{"compound": "MgCa2H4P2O10", "space_group": "#2", "system": "(001)-plane biaxial strain: -2%", "method": "PBE0@PBE", "calculated E_g (direct) [eV]": 8.579}
{"compound": "V2NbTaO10", "space_group": "#6", "system": "(100)-plane biaxial strain: -1.2%", "method": "AM05", "calculated E_g (direct) [eV]": 2.023}
{"compound": "indium phosphate", "space_group": "#152", "system": "sheared by +3% between the [1-100] and [11-20] axes", "method": "HSE06@PBE", "calculated E_g (direct) [eV]": 5.095}
{"compound": "Ga3InN4", "space_group": "#156", "system": "(0001)-plane biaxial strain: -0.5%", "method": "GW (G0W0 from PBE)", "calculated E_g (direct) [eV]": 1.228, "measured": "Ga3InN4 (alloy, P63mc): band gap = 2.55 eV (film, 105 nm, 295 K, optical transmission)"}
{"compound": "BiPTa2O4Te4", "space_group": "#8", "method": "PW91", "calculated E_g (direct) [eV]": 0.276}
{"compound": "Na4Br3Cl", "space_group": "Pm-3m", "system": "+2% biaxial strain in the (001) plane, other dimensions held", "method": "r2SCAN", "calculated E_g (direct) [eV]": 5.090}
{"compound": "HfTiMg2O6", "space_group": "#146", "method": "GW (G0W0 from PBEsol)", "calculated E_g (direct) [eV]": 6.112}
{"compound": "NbTaLi2O6", "space_group": "#83", "method": "HSE06", "calculated E_g (direct) [eV]": 3.625}
{"compound": "ZnMgO2", "space_group": "#123", "system": "(100)-plane biaxial strain: -2.25%", "method": "HSE06@PBE", "calculated E_g (direct) [eV]": 4.332, "measured": "ZnMgO2 (alloy, P63mc): band gap = 4.5 eV (film)"}
{"compound": "trigonal selenium", "method": "r²SCAN+rVV10", "calculated E_g (direct) [eV]": 1.218, "measured": "smallest direct gap = 1.95 eV (at an unstated temperature)"}
{"compound": "4H-tin disulfide", "system": "(0001)-plane biaxial strain: -0.8%", "method": "LDA (VWN)", "calculated E_g (direct) [eV]": 1.239, "measured": "unstrained SnS2 (CdI2 type (C6), P-3m1): smallest direct gap = 2.88 eV (direct transition, optical absorption)"}
{"compound": "SrBaO2", "space_group": "#123", "system": "at a pressure of 12 GPa", "method": "r2SCAN", "calculated E_g (direct) [eV]": 2.182}